Calculated properties

compound	space group	system	theory	remark	result	lab value
orthorhombic GaFeO3	-	-	HSE06	-	computed band gap E_g 3.66 eV	band gap 2.2 eV (orthorhombic Pna21, powder, 300 K, UV-vis diffuse reflectance)
TiSiO4	F-43m	substitutional N impurity at the O site (N(O))	r²SCAN, against HSE06's band edges	-	donor level below the CBM 4.45 eV; energy depth of the deepest N-related level 2.90 eV; acceptor level position above E_v 2.96 eV	-
Bi2GeS4	R3m	-	the study of doping limits (r²SCAN+rVV10, against HSE06's band edges)	-	n-type doping limit below the conduction band minimum 0.32 eV; Fermi-level limit for hole doping, measured upward from the top of the valence band 0.76 eV	-
AgS2	Pa-3	-	HSE06	-	V/N 20.0 A^3/atom	-
AlMn4Sr7Sb4O24	P1	-	r2SCAN	-	elastic shear modulus 70 GPa; Young's modulus E 181 GPa	-
Bi2SeS5	Cmcm	-	r²SCAN+rVV10	-	magnetization M 0.00 Bohr magnetons per atom	-
NiAs-type AlAs	-	(10-10)-oriented surface	r²SCAN+rVV10	-	surface energy per unit area 1.00 J m-2	-
AgTl3Te2	P21/c	neutral Ag vacancy defect (Vac(Ag)), Ag-rich	r²SCAN+rVV10	-	defect formation energy 0.53 eV	-
TiTa5C3	C2/m	(010) surface	r2SCAN	-	surface energy per unit area 3.08 J m-2	-
Ni5SiS2	I4/mmm	-	r2SCAN	-	V/N 13.5 A^3/atom	-
Mn24GeSi7O32F16	Cm	-	r²SCAN+U	-	V/N 12.1 A^3/atom	-
AgTlO2	R-3m	-	HSE06	-	computed band gap E_g 0.35 eV	-
CoSmB	P4/nmm	-	r2SCAN	4f moments left out	magnetization M 0.00 Bohr magnetons per atom	-
spinel Ir2CuS4	-	-	r2SCAN	-	elastic shear modulus 51 GPa; Young's modulus E 134 GPa	-
Cu7LaO12	Im-3	-	r²SCAN+U	-	largest atom-resolved magnetic moment 0.84 μB; net magnetization 0.00 T; ferromagnetic stabilization energy relative to the lowest competing magnetic order -217 meV per magnetic atom	-
BiYCaSe4	P2/m	(0 0 1)-oriented surface	r²SCAN+rVV10	-	surface energy per unit area 0.61 J m-2	-
ZnTi2N	Cmcm	-	the RPA on formation and cohesion (on r²SCAN's orbitals)	from hcp Ti	random-phase-approximation (RPA) formation energy -1.05 eV atom⁻¹	-
SrRh3Zn2	P6/mmm	-	r²SCAN+rVV10	-	bulk modulus 133 GPa	-
YAsO3	R3m	-	G0W0@r²SCAN	-	computed minimum direct gap minus fundamental gap from G0W0, excluding exciton binding 0.19 eV	-
TiFeO3	P-1	(0 1 0)-oriented surface, on: cation	r²SCAN+U	with the H2O split	E_ads(H2O) on a metal or metalloid ion -1.31 eV; adsorption energy difference (H2O minus NH3) at a metal or metalloid cation site 0.02 eV	-
CuTi2Si2	P4/mnc	-	r2SCAN	-	E_f -0.58 eV atom⁻¹	-
AgCuGa2O4	P-6m2	interstitial Al	the study of a defect (r²SCAN, against HSE06's band edges)	-	energy of formation of the defect with the Fermi energy at the gap centre, in the growth limit that favours it 4.96 eV; ΔE_f of the interstitial (E_F at mid-gap, μ of the pure element) -1.20 eV	-
TcCo5Al2	I4/mmm	-	r2SCAN	-	density ρ 7.82 g/cm3; signed distance to the hull of all other phases (positive above) 108 meV atom⁻¹; atomization energy per atom 4.81 eV atom⁻¹; N(E_F) 0.43 per eV per atom	-
Ca7MgV8O16	C2/m	-	r2SCAN	-	magnetization M 0.00 Bohr magnetons per atom	-